We ran rev-vdW-DF2 on TlPb2BiAsF5 (R3m) (no spin) and found that its theoretical VBM–CBM gap is 0.74 eV. When Sc2MgB2O2 (R-3m) is calculated with r2SCAN meta-GGA, the theoretical VBM–CBM gap is 0.00 eV. Experiment gives CsDyCdSe3 (Cmcm) a band gap of 2.51 eV (single crystal, (001) face). We ran GW (G0W0 from r2SCAN) on CsDyCdSe3 (Cmcm) (start: r²SCAN) (remark: 4f levels left out) and found that its theoretical VBM–CBM gap is 3.70 eV. We ran GW (G0W0 from r2SCAN) on Be2PdSe3 (P42/mmc) (start: r²SCAN) and found that its theoretical VBM–CBM gap is 2.09 eV. In experiments on NbS3 (P-1), the band gap is 1.0 eV (photoconduction edge). We ran HSE06+D3 on NbS3-I and found that its theoretical VBM–CBM gap is 0.97 eV. We ran GW (G0W0 from r2SCAN) on Co2Al4O9 (P-3c1) and found that its theoretical VBM–CBM gap is 3.49 eV. When ZrSnTe3 (P21/m) is calculated with HSE06 hybrid DFT, the theoretical VBM–CBM gap is 0.00 eV. When Na2BaMo2O8 (C2/c) is calculated with HSE06 hybrid DFT, the theoretical VBM–CBM gap is 6.07 eV. As measured, ScRe2 (P63/mmc) has a band gap of 0 eV (MgZn2 type, a metal, no gap). When ScRe2 (P63/mmc) is calculated with r2SCAN meta-GGA, the theoretical VBM–CBM gap is 0.00 eV. When GaN (hexagonal, P63mc) is measured, the band gap is 3.5 eV (0 K). When 4H-GaN (P63mc) is calculated with HSE06 hybrid DFT, the theoretical VBM–CBM gap is 3.10 eV. When (C2H6)(CH4)(HCl)2(PCl2F) (P1) is calculated with HSE06 hybrid DFT, the theoretical VBM–CBM gap is 6.05 eV. We ran HSE06 hybrid DFT on Mg17HgSi9 (P31m) and found that its theoretical VBM–CBM gap is 0.31 eV.